{"formula": "UHg3Rb2Br6", "sg": "C2/m, No. 12", "xc": "HSE06", "calculated band gap [eV]": 1.76}
{"formula": "AuPtSbO6", "sg": "C2/c, No. 15", "xc": "HSE06", "calculated band gap [eV]": 1.34}
{"formula": "Ba3V2O8", "sg": "R-3m", "case": "on the r2SCAN structure", "xc": "G0W0@PBE", "calculated band gap [eV]": 5.88, "measured": "optical gap = 4.0 eV (rhombohedral, fundamental absorption boundary, optical absorption)"}
{"formula": "pyrochlore yttrium dititanate", "sg": "Fd-3m, No. 227", "case": "based on the r2SCAN crystal structure", "xc": "G0W0@PBE", "calculated band gap [eV]": 4.60}
{"formula": "Ti4AcS8", "sg": "R-3m, No. 166", "xc": "HSE06", "calculated band gap [eV]": 0.00}
{"formula": "SnSb3(PO4)4", "sg": "Pm", "xc": "HSE06", "calculated band gap [eV]": 1.88}
{"formula": "GdNa3F7", "sg": "P1, No. 1", "xc": "HSE06", "calculated band gap [eV]": 2.56}
{"formula": "zircon-type lutetium orthovanadate", "sg": "I41/amd, No. 141", "case": "based on the r2SCAN crystal structure", "xc": "G0W0@HSE06", "calculated band gap [eV]": 5.26, "measured": "band gap = 3.76 eV (optical absorption)"}
{"formula": "SnS1−xTex (x = 0.75)", "sg": "Pnma, No. 62", "case": "disordered solid solution", "xc": "HSE06", "calculated band gap [eV]": 0.76}
{"formula": "VFeNaSe3", "sg": "P21/m, No. 11", "xc": "HSE06", "calculated band gap [eV]": 0.30}
{"formula": "NiAgBaF6", "sg": "C2, No. 5", "xc": "GW (G0W0@r2SCAN)", "remark": "A quasiparticle's weight comes out beyond what a band edge can have, so the gap is doubtful", "calculated band gap [eV]": 1.34}
{"formula": "Cu2CsI3", "sg": "Cmcm, No. 63", "case": "after r2SCAN+rVV10 structural relaxation", "xc": "G0W0@r2SCAN", "calculated band gap [eV]": 3.79}